{"compound": "tetragonal CeB4", "space_group": "#127", "method": "revTPSS", "cell parameter a [Å]": 7.138, "c-axis length [Å]": 4.044, "observed": "a = 7.203, c = 4.101 Å (diffraction)"}
{"compound": "monoclinic CsBiGeS4", "space_group": "#14", "method": "HSE06", "cell parameter a [Å]": 6.703, "length of lattice vector b [Å]": 7.067, "c-axis length [Å]": 19.464, "β [degrees]": 111.91}
{"compound": "tetragonal Eu2ZnGe2OS6", "space_group": "#113", "method": "r2SCANh", "cell parameter a [Å]": 9.382, "c-axis length [Å]": 6.162, "observed": "a = 9.397, c = 6.159 Å (powder XRD)"}
{"compound": "Hf2SnC MAX phase", "method": "optB88-vdW", "cell parameter a [Å]": 3.349, "c-axis length [Å]": 14.379, "observed": "a = 3.321, c = 14.37 Å (211 MAX phase, hexagonal, powder, 300 K, energy-dispersive synchrotron XRD)"}
{"compound": "gupeiite (Fe3Si)", "method": "revPBE", "cell parameter a [Å]": 5.635, "observed": "a = 5.65 Å (cubic AlFe3-type, powder, 300 K, X-ray diffraction)"}
{"compound": "orthorhombic BiCu3O2(SeO3)2Cl", "space_group": "#59", "method": "r2SCAN+rVV10", "cell parameter a [Å]": 6.296, "length of lattice vector b [Å]": 9.625, "c-axis length [Å]": 7.190, "observed": "a = 6.354, b = 9.63, c = 7.22 Å (diffraction, on the paper's own axes)"}
{"compound": "YCrO4", "space_group": "I41/amd", "method": "rVV10", "cell parameter a [Å]": 7.158, "c-axis length [Å]": 6.322, "observed": "a = 7.089, c = 6.281 Å (zircon, 300 K, powder XRD)"}
{"compound": "monoclinic Rb3Ta2AsS11", "space_group": "#9", "method": "PBE", "cell parameter a [Å]": 14.780, "length of lattice vector b [Å]": 13.473, "c-axis length [Å]": 9.889, "β [degrees]": 97.81}
{"compound": "orthorhombic Mg2GeSe4", "space_group": "#62", "method": "r2SCAN+rVV10", "cell parameter a [Å]": 13.425, "length of lattice vector b [Å]": 7.810, "c-axis length [Å]": 6.319}
{"compound": "Ba2YbTaO6", "space_group": "Fm-3m", "method": "HSE06+D3", "cell parameter a [Å]": 8.325, "observed": "a = 8.39 Å (diffraction)"}
{"compound": "C15 LaRu2", "space_group": "#227", "method": "r2SCAN0", "cell parameter a [Å]": 7.735, "observed": "a = 7.702 Å (experimental value quoted from Compton and Matthias)"}
{"compound": "body-centered cubic W", "method": "r2SCAN+D4", "cell parameter a [Å]": 3.163, "observed": "a = 3.165 Å (cubic, 293 K, asymmetric X-ray film method)"}
{"compound": "Zn2MoO4(SeO3)", "space_group": "P21", "method": "LAK", "cell parameter a [Å]": 5.181, "length of lattice vector b [Å]": 8.370, "c-axis length [Å]": 7.287, "β [degrees]": 98.50}
{"compound": "monoclinic B4C", "space_group": "#8", "method": "vdW-DF2", "cell parameter a [Å]": 8.813, "length of lattice vector b [Å]": 5.645, "c-axis length [Å]": 5.098, "β [degrees]": 118.94}
{"compound": "rock-salt PbTe", "space_group": "#225", "method": "OFR2", "cell parameter a [Å]": 6.457, "observed": "a = 6.462 Å (rocksalt, 300 K)"}
{"compound": "monoclinic KClO3", "space_group": "#11", "method": "rVV10", "cell parameter a [Å]": 4.616, "length of lattice vector b [Å]": 5.575, "c-axis length [Å]": 6.874, "β [degrees]": 107.96, "observed": "a = 4.657, b = 5.591, c = 7.099 Å (single crystal, single-crystal X-ray diffraction, on the paper's own axes)"}
{"compound": "rhombohedral Zn2In2S5", "space_group": "#160", "method": "B3LYP", "cell parameter a [Å]": 3.953, "c-axis length [Å]": 46.991, "observed": "a = 3.85, c = 46.27 Å (IIIa, 300 K)"}
{"compound": "zinc-blende InAs", "space_group": "F-43m", "method": "vdW-DF2", "cell parameter a [Å]": 6.375, "observed": "a = 6.058 Å (cubic)"}
{"compound": "orthorhombic BaNiF4", "space_group": "#36", "method": "HSE06", "cell parameter a [Å]": 4.154, "length of lattice vector b [Å]": 14.700, "c-axis length [Å]": 5.845, "observed": "a = 4.159, b = 14.492, c = 5.808 Å (296 K, diffraction, on the paper's own axes)"}
{"compound": "Lu5In3", "space_group": "P63/mcm", "method": "r2SCAN+D4", "cell parameter a [Å]": 8.802, "c-axis length [Å]": 6.352}
{"compound": "B2 NiAl", "method": "PBE", "cell parameter a [Å]": 2.893, "observed": "a = 2.88 Å"}
{"compound": "monoclinic Bi3O4Cl", "space_group": "#15", "method": "revPBE", "cell parameter a [Å]": 20.207, "length of lattice vector b [Å]": 5.882, "c-axis length [Å]": 5.935, "β [degrees]": 107.11}
{"compound": "rhombohedral LuCo3", "space_group": "#166", "method": "r2SCAN0", "cell parameter a [Å]": 5.170, "c-axis length [Å]": 23.967, "observed": "a = 4.955, c = 24.101 Å (PuNi3 type, X-ray diffraction)"}
{"compound": "orthorhombic BiO(IO3)", "space_group": "#29", "method": "SCAN", "cell parameter a [Å]": 5.635, "length of lattice vector b [Å]": 11.069, "c-axis length [Å]": 5.724, "observed": "a = 5.658, b = 11.039, c = 5.748 Å (296 K, diffraction, on the paper's own axes)"}